When Co2CdO3 [#119] is calculated with GGA-PBE (remark: not the ground state), the net spin moment is 1.0 μ_B/atom.
We ran r²SCAN on AlCuAgPt [#47] and found that its maximum first-shell bond length around platinum is 2.850 angstrom.
When AlLaK2Te4 [#12] is calculated with GGA-PBE, the ΔHf is -1.0 eV per atom.
We ran GGA-PBEsol on NbMnN [I41md] (+1% biaxial strain in the (001) plane) and found that its mean atomic volume is 11 Å3/atom.
When WTiGe [#189] (external pressure of 12 GPa) is calculated with GGA-PBEsol, the theoretical VBM–CBM gap is 0.0 eV.
We ran MACE-MPA-0 (machine-learned potential) on NiSi3P4 [#121] (external pressure of 2 GPa) and found that its frequency of the lowest Γ-point optical mode (negative values denote imaginary frequencies) is 106.2 cm⁻¹.
We ran PBEsol+U on ordered BaTi0.5Zr0.5O3 [#123] (keeping the Ba2HfZrO6 lattice) and found that its bulk modulus B0 is 126 GPa.
When a 2D form of In6Se5S is calculated with r2SCAN+D3(BJ), the effective mass of electrons is 0.21 mₑ.
We ran LDA on NaLiCu2Se2 [P4mm] and found that its theoretical Eg^dir is 0.383 eV.
When InCdGe [#216] is calculated with GGA-PBE, the N(E) within ~0.2 eV of EF is 0.602 states/eV per atom and the average Fermi velocity is 8.170 10⁵ m/s.
We ran GGA-PBE on ordered Ca0.5Sr0.5MnO3 [#123] (remark: not the ground state; doubtful) and found that its N(E) within ~0.2 eV of EF is 0.224 states/eV per atom and its spin polarization near EF is 80.66 %.
We ran rev-vdW-DF2 on ordered HgCl0.5I0.5 [#107] (uniaxial strain ∥ [110]: +3%) and found that its theoretical VBM–CBM gap is 1.6 eV.
When wurtzite AlAs [#186] is calculated with GGA-PBE, the density ρ is 3.587 g/cm³, the average distance from each atom to its closest neighbor is 2.481 angstrom, the unit-cell edge length a is 4.047 angstrom, the c lattice constant is 6.652 angstrom and the average of the 4 shortest interatomic distances from the As site is 2.484 angstrom. Experimentally, AlAs (cubic, F-43m) has a density of 3.76 g/cm³ (300 K).
We ran GGA-PBE on LiRh3 [Imm2] (-0.8% biaxial strain in the (100) plane) and found that its mean atomic volume is 13 Å3/atom.
When ordered Zr0.5Hf0.5O2 [#115] (+2% (001) biaxial strain, out-of-plane dimension fixed) is calculated with RPBE, the E_strain is 14.32 meV per atom and the ⟨σ∥⟩ (tension positive) is 9.814 GPa.
We ran r²SCAN on ordered GaP0.5Sb0.5 [#216] and found that its relative energy E_rel (reference: R3m ordering) is 0.109 meV per atom.
We ran r²SCAN on ordered Cd0.8Hg0.2Te [#44] (+1.5% axial strain along [100] at fixed cross-section) and found that its theoretical VBM–CBM gap is 0.7 eV. Experimentally, unstrained Cd0.8Hg0.2Te (alloy, F-43m) has a band gap of 1.05 eV (300 K, optical transmission).
We ran LDA on GaBPAs [#160] and found that its ΔHf is 0.0 eV per atom.
We ran GGA-PBEsol on In2Cu [#164] (external pressure of 4 GPa) and found that its frequency of the lowest Γ-point optical mode (negative values denote imaginary frequencies) is 65.46 cm⁻¹.
We ran HSE06@PBE on cubic PbCsF3 [#221] (external pressure of 2 GPa) and found that its theoretical Eg^dir is 3.725 eV.
We ran GGA-PBEsol on SnCdSi2O6 [#15] (remark: without LO-TO splitting) and found that its highest optical phonon frequency at Γ is 993 cm⁻¹.
We ran PBE+D3(BJ) on ordered HfSe1.5Te0.5 [#164] and found that its unit-cell edge length a is 3.745 angstrom, its c lattice constant is 24.93 angstrom, its density ρ is 7.914 g/cm³ and its average distance from each atom to its closest neighbor is 2.717 angstrom.
We ran PET-OMat-S (machine-learned potential) on CsBiF6 [R-3] (+0.5% biaxial strain in the (0001) plane) and found that its E_strain is 0.118 meV per atom and its ⟨σ∥⟩ (tension positive) is 0.074 GPa.
When CuAu-ordered Al0.5Ga0.5As (uniaxial strain ∥ [100]: +0.5%) is calculated with LDA, the c lattice constant is 5.594 angstrom, the density ρ is 4.618 g/cm³, the average distance from each atom to its closest neighbor is 2.431 angstrom, the min. As–1NN distance is 2.431 angstrom, the maximum first-shell bond length around arsenic is 2.435 angstrom and the mean lateral strain ε_lat is -0.124 %.
When Sc2InGaO6 [R3] (+0.5% biaxial strain in the (0001) plane) is calculated with PW91, the mean atomic volume is 12 Å3/atom.
We ran r²SCAN on AlIn5N6 [#25] and found that its theoretical Eg^dir is 0.281 eV.
When CdCu2Ni2Ge [#187] is calculated with PET-OMat-S (machine-learned potential), the mean atomic volume is 13 Å3/atom.
When β-SiC is calculated with PBEsol+D3, the effective mass of electrons is 0.29 mₑ. As measured, it has an electron mass of 0.32 m_e (3C, conductivity).
We ran r²SCAN on Sr2RuNbO6 [P4/mmm] and found that its N(E) within ~0.2 eV of EF is 0.184 states/eV per atom, its spin polarization near EF is -79.63 % and its max. atomic spin moment ms is 0.916 μB.
When monoclinic NbAlO4 is calculated with r2SCAN+rVV10, the theoretical Eg^dir is 4.270 eV.
We ran PET-OMAD-S (machine-learned potential) on Zn3S2Se [Cm] (Cm order) and found that its mean atomic volume is 20 Å3/atom.
When La2AuCuSe4 [Pma2] (-1.2% biaxial strain in the (001) plane) is calculated with MACE-MPA-0 (machine-learned potential), the mean atomic volume is 25 Å3/atom.